## ordered Al0.5Ga0.5P0.25Sb0.75 (Amm2), P = 0.5 GPa
GGA-PBEsol results
distance from phosphorus to the furthest atom in its first coordination sphere: 2.479 Å
dilatation ΔV/V: -0.828 %

## CaF2-type NiSi2
SevenNet-l3i5 (machine-learned potential) results
longitudinal sound speed in the polycrystalline material: 6.120 km/s
isotropic aggregate V_S: 1.900 km/s
θ_D from elastic constants: 271.5 K

## TiSi2TaC4 (P3m1), -1.6% biaxial strain in the (11-20) plane
GGA-PBE results
ε_zz (z normal to the (11-20) plane): 1.073 %

## ordered AlP0.5As0.5 (P-4m2)
PBE+D4 results
C33: 118.8 GPa
C44: 57.08 GPa
polycrystalline Poisson's ratio ν (Hill average): 0.272
Vickers hardness (empirical model): 6.601 GPa
longitudinal sound speed in the polycrystalline material: 6.712 km/s
isotropic aggregate V_S: 3.758 km/s

## CoF4Li (I4_1/amd)
PBE+U results
remark: doubtful
hole effective mass (harmonic mean over directions): 6.830 m₀

## Al3AsP2 (P3m1)
PBE+D3(BJ) results
remark: without LO-TO splitting
highest optical phonon frequency at Γ: 443 cm⁻¹

## Pt4Se10Sn, freestanding sheet, +3% in-plane biaxial strain
PET-OMAD-S (machine-learned potential) results
strain energy: 15.94 meV per atom
avg. in-plane σ_2D (tension > 0): 2.040 N/m

## ordered Ge0.125Si0.875 (Amm2), +1% equibiaxial strain in (100)
optB86b-vdW results
calculated energy band gap: 0.4 eV

## Ge2NiSi2Zr (C2)
r²SCAN+rVV10 results
mean atomic volume: 16 A^3/atom

## FePt4Ni3 (P4mm)
PET-OMat-S (machine-learned potential) results
E_form: -0.1 eV/atom

## Ge3Si5 (Cm), +1.5% uniaxial strain along [100]
Tersoff (force field) results
mean atomic volume: 21 A^3/atom

## SrPbHf2O6 (P4/mmm)
MACE-MPA-0 (machine-learned potential) results
remark: without LO-TO splitting
highest optical phonon frequency at Γ: 769 cm⁻¹

## WMoS3Te (P3m1), -3% biaxial strain in the (0001) plane
PET-OMat-S+D3(BJ) (machine-learned potential) results
strain energy: 24.96 meV per atom
⟨σ_∥⟩ (tension positive): -7.185 GPa

## AsO7SbSi (P6_3), P = 10 GPa
HSE06@PBE results
calculated energy band gap: 4.1 eV

## H4O3Sr (Pmc2_1), +0.8% equibiaxial strain in (100)
PBE+D3(BJ) results
lattice parameter a: 3.657 Å
b lattice parameter: 6.180 Å
lattice constant c: 6.682 Å
volumetric mass density: 3.071 g/cm3
nearest-neighbor distance averaged over all atoms: 1.196 Å
smallest first-neighbour distance of hydrogen: 0.975 Å

## O4TiV (Cmmm)
CHGNet 0.3.0 (machine-learned potential) results
mean atomic volume: 11 A^3/atom

## Al3AsN2 (P3m1)
PET-MAD-S 1.6 (machine-learned potential) results
K_0: 133 GPa

## ordered Sn0.125Si0.875C (Cm)
r²SCAN results
E_form: -0.2 eV/atom

## SiGe (Pm), -0.8% uniaxial strain along [010]
SevenNet-0 (machine-learned potential) results
mean atomic volume: 22 A^3/atom

## Br4CoCr3S4, freestanding sheet, uniaxial strain of -1.2% parallel to the shortest primitive vector
GGA-PBEsol results
remark: doubtful
work function φ: 5.6 eV

## N8PbSi5 (F-43m)
GLLB-SC results
electron effective mass m*: 0.24 m₀

## antifluorite Ca2Ge
PET-OMat-S (machine-learned potential) results
mean atomic volume: 31 A^3/atom
observed: Ca2Ge (P63mc): volume 31.39 Å³/atom (diffraction)

## Al2InN6Sc3 (P4mm)
rSCAN results
electron effective mass m*: 0.29 m₀

## ordered InCaAs0.5Sb0.5 (P4mm)
GGA-PBEsol results
mean atomic volume: 28 A^3/atom